| Compound | Symmetry | Case | Functional | Remark | Result | experimental value |
|---|---|---|---|---|---|---|
| AgCu7Ir8Re8S32(110) slab | #121 | - | r²SCAN | may be polar | surface energy per unit area 1.1 J m-2 | - |
| gallium tin tantalum oxide GaSnTaO6 | #102 | - | r2SCAN+rVV10 | - | magnetic moment 0.0 μB per atom | - |
| YFeAsO6 | #14 | - | r2SCAN+U+rVV10 | - | mean atomic volume 11 Å3/atom | - |
| zinc molybdate | #13 | - | HSE | - | calculated E_g (direct) 3.56 eV | band gap = 3.17 eV (powder, diffuse reflectance) |
| strontium tin tungsten oxide Sr2SnWO6 | #4 | - | r²SCAN | - | heat of formation -2.6 eV/atom | - |
| RhIrAl2 | P4/mmm | - | r²SCAN | - | modulus of elasticity in shear 121 GPa; tensile modulus 309 GPa | - |
| gallium ferrite | #8 | - | r2SCAN+U | - | crystallographic density D_x 5.31 g/cm³; energy above the convex hull of competing phases 24 meV per atom | FeGaO3 (Pna21): density = 5.33 g/cm³ |
| InGa3Te8Cl12 | R32 | - | r2SCAN+rVV10 | - | magnetic moment 0.0 μB per atom | - |
| lanthanum copper nickel oxide La2CuNiO5 | #15 | - | r2SCAN+U | - | crystallographic density D_x 6.82 g/cm³; energy above the convex hull of competing phases 56 meV per atom | - |
| tantalum manganese nickel arsenide TaMn7Ni8As8 | #25 | - | r²SCAN | - | mean atomic volume 15 Å3/atom | - |
| protactinium chromium silicide Pa2CrSi2 | #12 | - | r²SCAN | - | mean atomic volume 19 Å3/atom | - |
| intermetallic Cu2NiIn | #12 | NM calculation | r²SCAN | - | heat of formation -0.1 eV/atom | - |
| KCdAs | Pnma | - | r²SCAN | - | crystallographic density D_x 4.85 g/cm³; energy above the convex hull of competing phases 20 meV per atom; cohesive energy (E_coh) 2.14 eV/atom | - |
| strontium titanium vanadium nitride Sr4Ti3VN8 | #99 | - | r²SCAN | - | modulus of elasticity in shear 53 GPa; tensile modulus 140 GPa | - |
| WRh | Pmma | (111) surface | r²SCAN | - | surface energy per unit area 3.0 J m-2 | - |
| barium gold gallium selenide BaAuGaSe3 | #43 | - | r2SCAN+rVV10 | - | crystallographic density D_x 6.35 g/cm³; energy above the convex hull of competing phases 14 meV per atom; cohesive energy (E_coh) 4.01 eV/atom | - |